DFT results

Compound, Symmetry, Case, Theory, Remark, Result, experimental value
wurtzite CdO, P63mc, -, r2SCAN meta-GGA, doubtful, mean lattice thermal conductivity at 300 K 14.89 W/(m K); lattice thermal conductivity across the c axis at 300 K 12.38 W/(m K); mean lattice thermal conductivity at 300 K with a single isotope of each element 15.40 W/(m K), -
hexagonal Co3Si, P6_3/mmc, -, r2SCAN meta-GGA, -, lattice constant a 4.892 Å; lattice constant c 3.909 Å; density 8.399 g/cm³; mean distance to the nearest neighbour 2.411 Å; shortest distance from Co to its first shell of neighbours 2.410 Å; longest distance from Co to its first shell of neighbours 2.449 Å, "a = 4.98, c = 4.07 Å (powder)"
rhombohedral Zr2CrZn3, R-3m, -, WC, -, magnetic moment 0.00 μB/atom, -
trigonal CaAg2S2, P-3m1, -, DFT (PBEsol), -, electron effective mass 0.15 m_e, -
monoclinic InAlBP3, Cm, -, DFT (PBEsol), -, lowest optical phonon at the zone centre (negative if imaginary) 87.57 cm⁻¹; mean lattice thermal conductivity at 300 K 27.50 W/(m K); mean lattice thermal conductivity at 300 K with a single isotope of each element 27.66 W/(m K), -
rhombohedral Zn3Al2S5Se, R3, "under biaxial strain of -1.5% in the (0001) plane, other dimensions fixed", EV93, -, calculated band gap 3.13 eV, -
hexagonal WMo3Ru4, P-6m2, -, WC, -, density of states within about 0.2 eV of the Fermi level 0.888 states/eV per atom, -
trigonal SrP2O6, P-31m, -, r2SCAN meta-GGA, without LO-TO splitting, highest zone-center phonon 918 cm-1, -
hexagonal SrAgBi, P6_3mc, -, r2SCAN meta-GGA, without LO-TO splitting, highest zone-center phonon 136 cm-1, -
tetragonal Ba2CaRuSe6, I4/m, -, HSE12s, -, largest spin moment on one atom 0.000 μB, -
orthorhombic Nb5Mn, Cmmm, -, MACE-MPA-0 (machine-learned potential), -, volume 17.1 Å³/atom, -
monoclinic CoCu2Ni, C2/m, -, r2SCAN meta-GGA, -, magnetic moment 0.54 μB/atom, -